Simulation summary

Task: estimate the HSE06 result for MgCdSSe (P3m1) (under 2 GPa).
Answer: theoretical Eg (direct) 2.501 eV

Task: estimate the HSE06 result for α′-Ag3In (Pm-3m) (uniaxial strain ε = +1% along [111]).
Answer: theoretical bandgap energy 0.00 eV

Q: What does r2SCAN+SOC give for CuAu2AsTe4 (I-42m)?
A: The volume is 29.2 Å³/atom.

Q: What does rev-vdW-DF2 give for NbSe2IBr (P-1)?
A: The enthalpy of formation is -0.84 eV/atom.

Q: What does SCAN give for LaRuIrP2 (I-4m2)?
A: The enthalpy of formation is -1.12 eV/atom.

Task: estimate the PBEsol result for CsCaAt3 (P63/mmc).
Answer: elastic stiffness c44 -2.33 GPa

Q: What does HSE06 give for MgGe2I6 (C2/m)?
A: The theoretical bandgap energy is 2.92 eV.

Q: What does SevenNet-l3i5 (machine-learned potential) give for CdAl2O4 (P-42m)?
A: The minimum optical phonon frequency ω_min at the Γ point (imaginary modes negative) is 108.2 1/cm.

Q: What does PBEsol give for CoNi2Al (R-3m) (cell parameters taken from CoNi2Cu)?
A: The N(E) within ~0.2 eV of EF is 0.914 states/eV per atom, the Fermi velocity averaged over the Fermi surface is 3.055 10⁵ m/s, the spin polarisation in the vicinity of the Fermi level is -43.80 % and the maximum site-projected spin moment is 1.598 μ_B.

Task: estimate the MACE-MPA-0 (machine-learned potential) result for FeNiPd7 (Fmm2).
Answer: enthalpy of formation -0.06 eV/atom

Q: What does HISS give for RhPb2 (I4/mcm)?
A: The N(E) within ~0.2 eV of EF is 0.370 states/eV per atom.

Q: What does MN12-SX give for Ta2BeCo3 (R-3m)?
A: The theoretical bandgap energy is 0.00 eV.

Q: What does B3PW91 give for HfZrO4 (Cmmm)?
A: The theoretical Eg (direct) is 5.551 eV.

Q: What does TM give for TaNbPd4 (Pmmm) (remark: doubtful: it includes the strain energy of another functional's geometry)?
A: The enthalpy of formation is -0.43 eV/atom.

Task: estimate the HSE12s result for Ag3Y6Al2In (Immm).
Answer: theoretical bandgap energy 0.00 eV

Task: estimate the r2SCAN result for MoTaC2 (P63/mmc) (cell parameters taken from MoVC2).
Answer: 300 K lattice-scattering resistivity in the basal plane 22.24 uOhm cm, c-axis electron-phonon resistivity at room temperature 52.73 uOhm cm, electron-phonon coupling constant λ 0.699 and electronic mean free path ℓ at room temperature 3.494 nm

Q: What does HSE06 give for SnGeSi4 (P3m1) (+1.6% strain along [0001], no Poisson relaxation) (remark: doubtful)?
A: The theoretical bandgap energy is 0.26 eV.

Task: estimate the HSE06 result for Ra2CdSeO6 (Fm-3m).
Answer: νH 0.300, vL (polycrystal) 4.753 km/s, transverse wave speed cT in a polycrystalline solid 2.541 km/s and elastic Debye temperature θD 349.3 K

Q: What does r2SCAN give for Rb2TeS2 (Cmc21) (remark: without LO-TO splitting)?
A: The highest phonon wavenumber at q = 0 (without LO–TO splitting) is 342 1/cm.

Q: What does PBEsol give for Au2SbTe (Amm2)?
A: The minimum optical phonon frequency ω_min at the Γ point (imaginary modes negative) is 61.62 1/cm.

Q: What does PBEsol give for Li2GeSeTe (P21/m)?
A: The effective mass of electrons is 0.23 m_e.

Task: estimate the r2SCAN+D3(BJ) result for Ir (-2.25% strain along [111], no Poisson relaxation).
Answer: in-plane ρλ product 3.614 10⁻¹⁶ Ω m², ρλ product along [001] 3.779 10⁻¹⁶ Ω m², E_strained − E_unstrained 17.76 meV atom⁻¹ and stress along the uniaxial loading direction (positive for tension) -18.73 GPa

Task: estimate the r2SCAN result for K2Ba2BiSb (P-4m2) (-0.75% biaxial strain in the (100) plane) (remark: without LO-TO splitting).
Answer: highest phonon wavenumber at q = 0 (without LO–TO splitting) 129 1/cm

Task: estimate the LDA result for cubic BAs (+3% strain along [001], no Poisson relaxation).
Answer: E_strained − E_unstrained 10.29 meV atom⁻¹ and stress along the uniaxial loading direction (positive for tension) 8.404 GPa

Q: What does HSE06 give for Al7P2As3Sb2 (R3m)?
A: The effective mass of electrons is 0.34 m_e.

Q: What does BEEF-vdW give for Co3RuAl2 (P4mm)?
A: The N(E) within ~0.4 eV of EF is 0.895 states/eV per atom, the spin polarisation in the vicinity of the Fermi level is -43.08 % and the maximum site-projected spin moment is 1.460 μ_B.

Task: estimate the r2SCAN+D3(BJ)-ATM result for Cd3HgSe2STe (Cm).
Answer: volume 29.2 Å³/atom

Q: What does SOGGA11 give for Al4PAsSb2 (R3m)?
A: The enthalpy of formation is -0.38 eV/atom.

Task: estimate the vdW-DF3-opt2 result for TiNi2As2 (P-3m1).
Answer: volume 15.1 Å³/atom

Q: What does r2SCAN+D4+SOC give for In5As4Sb (R3m)?
A: The volume is 29.5 Å³/atom.

Q: What does HSE06 give for SrAgIn (Imm2) (under biaxial strain of -2.25% in the (001) plane, other dimensions fixed)?
A: The N(E) within ~0.2 eV of EF is 0.450 states/eV per atom, the E_strained − E_unstrained is 8.809 meV atom⁻¹ and the average in-plane stress (tensile positive) is -2.311 GPa.

Q: What does PBEsol give for InN (F-43m) (+0.8% biaxial strain in the (001) plane) (remark: without LO-TO splitting)?
A: The highest phonon wavenumber at q = 0 (without LO–TO splitting) is 451 1/cm.
Experimentally, InN (F-43m) has a highest zone-centre phonon of 457 cm⁻¹ (film, Raman scattering).